DFT results

formula  symmetry  case  expt.  functional  result
orthorhombic PbFCl  No. 59  selenium substitutional on fluorine, under -2% of biaxial strain in the (100) plane, 1 in 8  -  PBEsol  cell parameter a 3.987 Å; cell parameter along the b axis 4.359 Å; unit cell dimension c 7.050 Å; mean distance between the dopant and its 4 nearest neighbours 2.804 Å; change in average atomic volume 4.845 %
Be2GaTi3  P-3m1  -  -  r2SCAN  cell parameter a 4.257 Å; unit cell dimension c 5.230 Å
hexagonal ordered Mg<sub>0.5</sub>Zn<sub>0.5</sub>O  No. 187  copper substitutional on magnesium, 1 in 8  -  PBEsol  cell parameter a 3.487 Å; unit cell dimension c 4.250 Å; mean distance between the dopant and its 5 nearest neighbours 2.056 Å; change in average atomic volume -0.067 %
SnSb2Te4  R-3m  -  a = 4.298 Å (300 K, hexagonal setting, synchrotron powder XRD)  r2SCAN+rVV10  cell parameter a 4.340 Å; unit cell dimension c 42.08 Å